DFT-HSE06 predicts that MgHg₃ZnTe₅ (No. 160) has a calculated min. direct gap of 0.560 eV.
DFT-PBEsol predicts that the (001) face of pyrite cobalt disulfide (10.8 Å thick film) (remark: doubtful) has an electronic DOS in a window of about ±0.2 eV centered on the Fermi energy of 0.541 states/eV per atom and a largest atomic spin magnetic moment of 0.261 μ_B.
DFT-PBEsol predicts that a neutral silicon vacancy (V_{Si}) (site 1 of 4) in PbSi₂C₃ (No. 156) (36-atom simulation cell) has a calculated HOMO-LUMO energy gap ΔE_HL of 0.000 eV.
DFT-HSE06 predicts that MoSiGe (No. 65) has a calculated band-gap energy of 0.00 eV.
DFT-HSE06 predicts that a neutral Li interstitial in Mn3TeO8 (P2) (24-atom cell) has an electronic DOS in a window of about ±0.4 eV centered on the Fermi energy of 0.052 states/eV per atom, a DOS spin polarization near E_F of 100 %, a net spin magnetic moment per cell of 23 μ_B and a largest atomic spin magnetic moment of 3.557 μ_B.
DFT-PBEsol predicts that a substitutional cadmium impurity at the silver site (Cd_{Ag}) in Pd₂Au₅Ag (No. 55) (site fraction 1/4) has a substitution energy of -0.76 eV.
vdW-DF-cx gives a neutral zirconium antisite on the hafnium site (Zr_{Hf}) in ScHfZr₂ (No. 123) (supercell size: 32 atoms, reference: pure elements) (remark: doubtful: it includes the strain energy of another functional's geometry) an E_form of -0.10 eV.
DFT-HSE06 gives Si substituting for Bi (site 2 of 2) in LaScBi2O6 (R3) (1 in 6) (remark: doubtful: it includes the strain energy of another functional's geometry) a substitution energy of -3.67 eV.
DFT-HSE06 gives the (010) face of Mg₂GeSiN₄ (No. 31) (11.4 Å thick film) a calculated band-gap energy of 3.18 eV.
DFT-PBEsol predicts that Mn₃ReO₆ (No. 14) (remark: not the ground state; doubtful) has a min. optical phonon freq. at Γ (imag. as negative) of 63.47 1/cm.
Experiment gives undoped PbS0.5Se0.5 (alloy, Fm-3m) a band gap of 0.33 eV (300 K). DFT-HSE06 predicts that a neutral Pb vacancy (site 2 of 6) in Pb2SSe (Cm) (36-atom cell) has a calculated largest gap near E_F of 0.981 eV.
TM predicts that a (100) film of Ta3WMo2 (about 9 Å thick (on the ordered crystal's own axes)) has a work function φ of 4.80 eV.
r2SCAN+SOC gives the (001) surface of La4Y4Sc (I4/mmm) (7.6 Å film) an electronic DOS in a window of about ±0.2 eV centered on the Fermi energy of 1.922 states/eV per atom.
DFT-r2SCAN gives a neutral zinc vacancy (V_{Zn}) in Ti₃ZnC₂ MAX phase (48-atom simulation cell) a mean radial displacement of the defect's first coordination shell (positive outward) of -0.004 Å and a maximum change in position of a host atom of 0.056 Å.
DFT-r2SCAN gives the (001) face of Ti₄CSb₂ (No. 139) (21.0 Å thick film) a calculated band-gap energy of 0.00 eV.
DFT-r2SCAN predicts that the (001) face of Pt₂NiCu₃ (No. 141) (22.0 Å thick film) has a calculated band-gap energy of 0.00 eV.
DFT-PBEsol predicts that a neutral aluminum vacancy (V_{Al}) in Rh₃Zn₂Al (No. 65) (supercell size: 36 atoms, reference: pure elements) has an E_form of 4.74 eV.
mBEEF predicts that a neutral S interstitial in Cd4SSe3 (Pm) (32-atom cell, from the pure elements) (remark: doubtful: it includes the strain energy of another functional's geometry) has an E_form of 1.66 eV.
r2SCANh gives MgLa2TiO6 (P21/c) a calculated largest gap near E_F of 4.640 eV and a calculated HOMO-LUMO energy gap ΔE_HL of 4.640 eV.
TASK predicts that the (110) surface of Li2CaBr4 (C2/m) (12.1 Å film) has a calculated min. direct gap of 6.569 eV.
DFT (LDA) predicts that a (110) thin film of CoGaGe (about 10 Å thick, orientation given in the ordered crystal's axes, with iron in place of the outermost cobalt) has a work function φ of 4.86 eV.
DFT-PBEsol predicts that HfNiGe₂ (No. 129) has an electronic DOS in a window of about ±0.4 eV centered on the Fermi energy of 0.600 states/eV per atom.
DFT (LDA) gives SnHgSe₂ (No. 160) an elastic tensor component C33 of 40.07 GPa, an elastic tensor component C44 of 8.69 GPa and a ν_VRH of 0.338.
PET-OMat-S (machine-learned potential) predicts that Co₄Ni₃Pt₃ (No. 65) has a bulk modulus of 179 GPa.
DFT-PBEsol gives Pt₆Cu₅Sb (No. 71) a Θ_D (elastic) of 286.4 K.
MS-PBEl predicts that GaAl₃P₂As₂ (No. 38) has a volume per atom of 22.0 Å³/atom.
DFT-r2SCAN predicts that Ni2Ga2Al (P-3m1) has a volume per atom of 13.5 Å³/atom.
WC predicts that a substitutional arsenic impurity at the selenium site (As_{Se}) (4-fold site) in Sn₂HgSe₃ (No. 15) (site fraction 1/12) (remark: doubtful: it includes the strain energy of another functional's geometry) has a substitution energy of 0.99 eV.
DFT-PBEsol gives tungsten digermanide (WGe₂) (No. 69) an electronic DOS in a window of about ±0.4 eV centered on the Fermi energy of 0.277 states/eV per atom.
MGGAC predicts that a (110) thin film of TaOsSb (about 13 Å thick, orientation given in the ordered crystal's axes, with bismuth in place of the outermost antimony) has an E_vac − E_CBM of 4.21 eV.
DFT-PBEsol gives CsIBrF (No. 139) a modulus of rigidity (Hill average) of 5.57 GPa, a Hill Young's modulus E_H of 15.08 GPa, a maximum zone-centre phonon frequency ω_max of the modelled cell of 274.9 1/cm, an alloy formation enthalpy from the P4/mmm parent compounds CsI₂F and CsBr₂F of -10.32 meV atom⁻¹ and a ν_VRH of 0.352.
r2SCAN+rVV10 gives Rb₃NbSe₂Te₂ (No. 42) a ΔE_f of -1.14 eV atom⁻¹.